Within MACE-MPA-0 (machine-learned potential), ScBP<sub>2</sub> (space group P3m1, no. 156) (remark: doubtful: it relaxed to a cell whose proportions differ from the given one's by over 8%) is found to have an elastic constant C11 of 123.5 GPa, an elastic constant C12 of 45.28 GPa, an elastic constant C13 of 6.76 GPa, an elastic constant C33 of 104.6 GPa and an elastic constant C44 of -241.9 GPa.
Within PET-MAD-S 1.6 (machine-learned potential), ordered Ta<sub>0.5</sub>Nb<sub>0.5</sub>P (space group P4/mmm, no. 123) is found to have an elastic constant C11 of 207.8 GPa, an elastic constant C12 of 232.6 GPa, an elastic constant C13 of 75.51 GPa, an elastic constant C33 of 366.2 GPa and an elastic constant C44 of -7.39 GPa.
Within PBEsol, LiIn2Sn (space group Fm-3m) (remark: doubtful: the cell is unstable against strain in DFT) is found to have an elastic constant C11 of 26.47 GPa, an elastic constant C12 of 46.27 GPa and an elastic constant C44 of 2.92 GPa.
Within PBE, β-Ti (remark: doubtful: the cell is unstable against strain in DFT) is found to have an elastic constant C11 of 92.80 GPa, an elastic constant C12 of 113.7 GPa and an elastic constant C44 of 41.20 GPa.
Within PET-MAD-S 1.6 (machine-learned potential), ZrSiO<sub>4</sub> (space group F-43m, no. 216) (on the lattice of TiSiO4) is found to have an elastic constant C11 of 198.4 GPa, an elastic constant C12 of 205.3 GPa and an elastic constant C44 of -4.45 GPa.
Within MACE-MPA-0 (machine-learned potential), TaCo<sub>2</sub>Sn (space group Fm-3m, no. 225) (remark: doubtful: the cell is unstable against strain in DFT) is found to have an elastic constant C11 of 195.2 GPa, an elastic constant C12 of 199.3 GPa and an elastic constant C44 of 91.71 GPa.
In2CO (space group R-3m) was studied in MACE-MPA-0 (machine-learned potential), where its elastic constant C11 equals 189.5 GPa, its elastic constant C12 equals 101.2 GPa, its elastic constant C13 equals 82.60 GPa, its elastic constant C33 equals 272.9 GPa and its elastic constant C44 equals 8.45 GPa.
In experiments on Nb (Im-3m), the C11 is 246.5 GPa (bcc, single crystal, 300 K, adiabatic), the C12 is 134.5 GPa (bcc) and the C44 is 28.7 GPa (single crystal, 300 K). Within MACE-MPA-0 (machine-learned potential), body-centered cubic Nb is found to have an elastic constant C11 of 233.3 GPa, an elastic constant C12 of 120.2 GPa and an elastic constant C44 of -16.71 GPa.
Within PET-MAD-S 1.6 (machine-learned potential), BaPd<sub>2</sub>CSe (space group P4mm, no. 99) is found to have an elastic constant C11 of 38.91 GPa, an elastic constant C12 of 103.0 GPa, an elastic constant C13 of 41.85 GPa, an elastic constant C33 of 60.40 GPa and an elastic constant C44 of 15.45 GPa.
Within GFN1-xTB (tight binding), Ti<sub>5</sub>SiN<sub>8</sub> (space group I-4, no. 82) is found to have an elastic constant C11 of 167.9 GPa, an elastic constant C12 of 115.1 GPa, an elastic constant C13 of 163.6 GPa, an elastic constant C33 of 202.0 GPa and an elastic constant C44 of 43.08 GPa.
Within PET-OMat-S (machine-learned potential), RbAgI<sub>2</sub> (space group P-3m1, no. 164) is found to have an elastic constant C11 of 24.89 GPa, an elastic constant C12 of 15.63 GPa, an elastic constant C13 of 13.22 GPa, an elastic constant C33 of 34.27 GPa and an elastic constant C44 of 4.21 GPa.
Within EAM (force field), NiCu6Al (space group R-3m) is found to have an elastic constant C11 of 205.6 GPa, an elastic constant C12 of 102.8 GPa, an elastic constant C13 of 76.76 GPa, an elastic constant C33 of 230.3 GPa and an elastic constant C44 of 24.69 GPa.
ZrSi5N8 (space group I-4) was studied in LDA (remark: doubtful: the cell is unstable against strain in DFT), where its elastic constant C11 equals -114.9 GPa, its elastic constant C12 equals 669.8 GPa, its elastic constant C13 equals 190.3 GPa, its elastic constant C33 equals 249.8 GPa and its elastic constant C44 equals 110.1 GPa.
Ca<sub>3</sub>Zn<sub>2</sub>CdS<sub>3</sub>Se<sub>3</sub> (space group P31m, no. 157) was studied in PET-OMAD-S (machine-learned potential), where its elastic constant C11 equals 61.13 GPa, its elastic constant C12 equals 39.52 GPa, its elastic constant C13 equals 42.02 GPa, its elastic constant C33 equals 59.34 GPa and its elastic constant C44 equals 0.36 GPa.
Within PET-OMAD-S (machine-learned potential), LiMgCl<sub>2</sub> (space group P4/mmm, no. 123) (at 10 GPa) is found to have an elastic constant C11 of 157.0 GPa, an elastic constant C12 of 55.46 GPa, an elastic constant C13 of 9.93 GPa, an elastic constant C33 of 137.1 GPa and an elastic constant C44 of -4.63 GPa.
SnO<sub>2</sub> (space group P4<sub>2</sub>/nmc, no. 137) was studied in PBEsol (remark: doubtful: the cell is unstable against strain in DFT), where its elastic constant C11 equals 274.1 GPa, its elastic constant C12 equals 249.6 GPa, its elastic constant C13 equals 75.93 GPa, its elastic constant C33 equals 211.3 GPa and its elastic constant C44 equals -16.16 GPa.